Computed values

Formula & Space group & Case & Method & Volume [Å³ per atom] & experimental value \\
\hline
Co3Cu3Al2 & R-3m & - & PBEsol & 11 & - \\
YAl₂BN₄ & No. 6 & - & PET-OMAD-S (machine-learned potential) & 11 & - \\
Sc₂SeTe₂ & No. 166 & - & rev-vdW-DF2 & 27 & - \\
SrScCu₁₀ & No. 191 & at 4 GPa & CHGNet 0.3.0 (machine-learned potential) & 14 & - \\
Re₃N & No. 187 & +2% biaxial strain in the (11-20) plane & PBEsol & 12 & - \\
ScHfFe₄ & No. 216 & -1.5% biaxial strain in the (110) plane & PET-OMat-S (machine-learned potential) & 14 & - \\
vanadium (V) & No. 229 & - & PBE & 14 & volume = 13.83 Å³/atom (298 K, diffraction) \\
ordered Sn₀.₅Si₀.₅O₂ & No. 69 & - & MACE-MPA-0 (machine-learned potential) & 23 & - \\
gallium(III) phosphide (GaP) & - & - & PBEsol & 20 & volume = 20.24 Å³/atom (diffraction) \\
ε-bismuth(III) oxide & No. 56 & - & PET-OMAD-S+D3(BJ) (machine-learned potential) & 16 & volume = 17.62 Å³/atom (293 K, diffraction) \\
SrAl₂Si₂ & No. 164 & +2% uniaxial strain along [0001] & PBE & 23 & - \\
ordered PbS₀.₅Se₀.₅ & No. 166 & +4.5% biaxial strain in the (0001) plane & PBE & 30 & - \\
Ga₄GeTe₈ & No. 12 & - & PBE+D3(BJ) & 33 & - \\
SrSnNCl & No. 160 & - & PBE+D3(BJ) & 23 & - \\
TaNbAsP & Imm2 & - & SevenNet-0 (machine-learned potential) & 17 & - \\
ordered Na₀.₅Li₀.₅C & No. 15 & -1.5% biaxial strain in the (001) plane & MACE-MPA-0 (machine-learned potential) & 14 & - \\